Simulation summary

orthorhombic TiVO4 (Cmmm, orthorhombic), fixed TiNbO4 cell | MS2 | calculated band gap: 0.00 eV
CdZnSe2 (P3m1) | hybrid DFT (HSE06) | calculated band gap: 1.79 eV; vs measured: CdZnSe2 (alloy, F-43m): band gap 2.1 eV (experimental value quoted from Adachi's 2009 compilation)
Au2HgSiTe4 (I-42m) | hybrid DFT (HSE06) | calculated band gap: 0.00 eV
Mg2SSe (P-4m2), +1.6% uniaxial strain along [001], other dimensions held | PBE0 | calculated band gap: 4.44 eV
tetragonal CsAgO (I4/mmm, tetragonal), starting from the I4/mmm structure | PW91 | calculated band gap: 1.46 eV
gamma-InSe (R3m) | optB88-vdW | calculated band gap: 0.19 eV; vs measured: band gap 1.35 eV (at an unstated temperature, from exciton peaks in transmission)
monoclinic SnGe2Si (Cm, monoclinic), +3% axial strain along [100] at fixed cross-section | DFT (PBE) | calculated band gap: 0.00 eV
tetragonal PbBi2SnO6 (P4/mmm, tetragonal) | hybrid DFT (HSE06) | calculated band gap: 0.00 eV
CsRbFCl (P4mm), +1.5% uniaxial strain along [110], other dimensions held | vdW-DF-cx | calculated band gap: 4.96 eV
trigonal Zr2S3Te (P3m1, trigonal), (0001) in-plane biaxial strain of +3%, no out-of-plane cell relaxation | PBE+rVV10L | calculated band gap: 0.00 eV
tetragonal Ti2Ru4RhAl3 (P4mm, tetragonal), -0.75% isotropic strain within the (110) plane | DFT (PBEsol) | calculated band gap: 0.00 eV
cubic Ba2AgO6I (Fm-3m, cubic), at p = 12 GPa | PBE+D3(BJ) | calculated band gap: 0.00 eV